First-principles data

* GaMn$_2$W in Fm-3m, (110) surface plane, 4.1 Å thick film: hybrid DFT (HSE06) computed band gap 0.0 eV
* BaMgAsF, (100) film, about 11 Å thick (on the ordered crystal's own axes), with P for the outermost As: HISS computed band gap 2.2 eV
* Al$_4$As$_5$GaInSb in Cm: DFT (r2SCAN) computed band gap 0.8 eV
* AlCuGa in P4/nmm, (100) surface plane, 4.1 Å thick film: DFT (LDA) computed band gap 0.0 eV
* Au$_2$La$_8$Pt, (110)-oriented slab, thickness ≈ 10 Å, indices referred to the ordered cell, Y substituted for the outermost La: DFT-PBEsol computed band gap 0.0 eV
* Nb6Mo in C2/m: r2SCAN+SOC computed band gap 0.0 eV
* MgHgZn2Te4 in Fmm2: B1WC computed band gap 1.8 eV
* Ni$_7$Pt$_5$ in C2/m, (001) surface plane, 5.5 Å thick film: HISS computed band gap 0.0 eV
* N$_3$TaZr in Pnma, (100) surface plane, 5.7 Å thick film: r2SCAN+D3(BJ)-ATM computed band gap 1.6 eV
* Ge$_2$HfO$_8$Si in Immm: DFT (LDA) computed band gap 2.3 eV
* TiPt3Ag2 in P2/m: DFT-PBEsol computed band gap 0.0 eV
* C$_2$CsK in Pnma, (010) surface plane, 5.9 Å thick film: HISS computed band gap 3.6 eV
* Cs2BaCd2Se4 in C2/m, (010) surface, 6.7 Å film: HISS+SOC computed band gap 1.4 eV
* vanadium(II) oxide in P4/nmm, (100) surface plane, 4.2 Å thick film: hybrid DFT (HSE06) computed band gap 0.0 eV
* CoIr$_5$ in P-62m, (10-10) surface plane, 12.1 Å thick film: PBEsol+DMFT (remark: not the ground state) computed band gap 0.0 eV
* BaLi$_2$SiTe$_4$ in I-42m, (100) surface plane, 7.5 Å thick film: DFT (LDA) computed band gap 1.7 eV
* Cu$_3$NiSe$_2$Te$_2$ in Cmm2: HSEsol computed band gap 0.0 eV
* PdCu5 in Cmmm, (100) surface, 5.5 Å film: hybrid DFT (HSE06) computed band gap 0.0 eV
* Cu$_5$GePt$_2$ in Pbam, (100) surface plane, 5.2 Å thick film: HSEsol computed band gap 0.0 eV
* AlPb$_2$Zr$_5$ in I4/mcm, (101) surface plane, 9.9 Å thick film: HSEsol computed band gap 0.0 eV
* AgBiSr in F-43m, (110) surface plane, 10.0 Å thick film: DFT-PBEsol computed band gap 0.3 eV
* CoGe$_2$Nb in P4/nmm, (100) surface plane, 9.2 Å thick film: hybrid DFT (HSE06) computed band gap 0.0 eV
* CaAg4P2 in P42/mnm, (001) surface, 10.2 Å film: v2-sregTM computed band gap 0.0 eV
* Br$_4$HgIn$_2$Pb in C2/m: DD-r2SCANH computed band gap 2.0 eV
* Pb$_2$SSe in P4/nmm, (100) surface plane, 13.0 Å thick film: hybrid DFT (HSE06) computed band gap 1.5 eV [experiment: bulk PbS0.5Se0.5 (alloy, Fm-3m): band gap 0.33 eV (300 K)]
* Br$_3$I$_3$Mg$_2$Mn in P1: GW (G0W0@r2SCAN) computed band gap 5.0 eV
* FLaO$_3$Se in P2$_1$/m, (010) surface plane, 3.7 Å thick film: HSE12s computed band gap 4.9 eV
* HfS$_3$Te$_3$Zr$_2$ in P1, free-standing 2D crystal, 1L: HSE12s computed band gap 0.3 eV
* Au$_5$Ba in P6/mmm, (10-10) surface plane, 8.0 Å thick film: hybrid DFT (HSE06) computed band gap 0.0 eV [experiment: bulk Au5Ba (P6/mmm): band gap 0 eV (a metal, no gap)]
* cupric molybdate in Cmcm: hybrid DFT (HSE06) computed band gap 3.4 eV
* GeSi5 in P21/m, (010) surface, 3.9 Å film, hydrogen-capped: HSE03 computed band gap 2.7 eV
* Rh$_3$Y$_2$Zr in P-3m1, (10-10) surface plane, 4.1 Å thick film: hybrid DFT (HSE06) computed band gap 0.0 eV